RbCoO2 (P63/mmc)
functional: LDA+U
mean atomic volume: 11.4 A^3/atom

YPdGeSi (Cmcm)
functional: r2SCAN+rVV10
electronic density of states near the Fermi level (within about 0.2 eV): 0.280 states/eV per atom

Ta2O5 (Pmmn), -1% uniaxial strain along [100]
functional: hybrid DFT (HSE06)
computed electronic band gap: 3.63 eV
experiment: unstrained Ta2O5 (phase not stated): band gap = 4.0 eV

CdBr$_{3}$ (C2, no. 5)
functional: vdW-DF2
remark: doubtful: it relaxed to a cell whose proportions differ from the given one's by over 8%
heat of formation: -0.92 eV/atom

Ti$_{7}$W$_{6}$O$_{30}$ (P3, no. 143)
functional: DFT (r2SCAN)
lattice parameter along the a axis: 5.156 Å
c-axis lattice parameter: 23.00 Å
crystal density: 6.013 g/cm^3
average nearest-neighbour interatomic distance: 1.852 Å

WFe$_{3}$Si$_{2}$ (P4/mmm, no. 123), under 3 GPa pressure
functional: WC
electronic density of states near the Fermi level (within about 0.2 eV): 0.518 states/eV per atom

O3-NaScO$_{2}$ (R$\bar{3}$m, no. 166), sheared by +4.5% between the [0001] and [1$\bar{1}$00] axes
functional: DFT (r2SCAN)
strong optical absorption onset E$_{onset}$ at 10 μm⁻¹: 5.245 eV
reflectance at 589 nm: 10.44 %
index of refraction n for 589 nm light: 1.955
k (589 nm): 0.000
index of refraction n for 193 nm light: 2.087
k (193 nm): 0.612

Mn$_{2}$HfTeO$_{8}$ (Cmmm, no. 65)
functional: hybrid DFT (HSE06)
net magnetic moment μ: 0.50 μ_B/atom

Mn$_{2}$IrRh$_{2}$PtAl$_{2}$ (I$\bar{4}$, no. 82)
functional: DFT (PBEsol)
mean atomic volume: 13.6 A^3/atom

WTi$_{2}$Ge$_{3}$ (Amm2, no. 38)
functional: DFT (r2SCAN)
crystal density: 8.781 g/cm^3
average nearest-neighbour interatomic distance: 2.672 Å
lattice parameter along the a axis: 3.558 Å
lattice parameter b: 3.955 Å
c-axis lattice parameter: 13.37 Å
Ge-site bond distance averaged over the first neighbor shell: 2.797 Å

Te$_{3}$As$_{4}$ (R$\bar{3}$m, no. 166), uniaxial strain ∥ [0001]: -1.5%
functional: rev-vdW-DF2
remark: doubtful: the k-mesh, or the interpolation on it, may be too coarse
electronic density of states near the Fermi level (within about 0.4 eV): 0.206 states/eV per atom

NiAu$_{2}$ (C2/m, no. 12), under 4 GPa pressure
functional: hybrid DFT (HSE06)
computed electronic band gap: 0.00 eV

MnAu (Pm$\bar{3}$m, no. 221)
functional: rMS-RPBEl
computed electronic band gap: 0.00 eV
experiment: MnAu (phase not stated): band gap = 0 eV (metallic, no gap)

CdHgZn$_{2}$S$_{4}$ (Pm, no. 6), in the CdHgZn$_{2}$Se$_{4}$ lattice
functional: hybrid DFT (HSE06)
computed electronic band gap: 1.56 eV

C$_{14}$H$_{8}$S$_{2}$ (P2$_{1}$/c, no. 14)
functional: HSE06+D3(BJ)
computed electronic band gap: 3.42 eV
experiment: optical gap = 3.25 eV (powder, absorption edge in diffuse reflectance)

BaMg2AgSi (I4mm), +3% biaxial strain in the (001) plane, other dimensions held
functional: DFT (r2SCAN)
total energy per atom referenced to zero strain: 14.06 meV/atom
half-trace of the in-plane stress tensor (compression negative): 2.884 GPa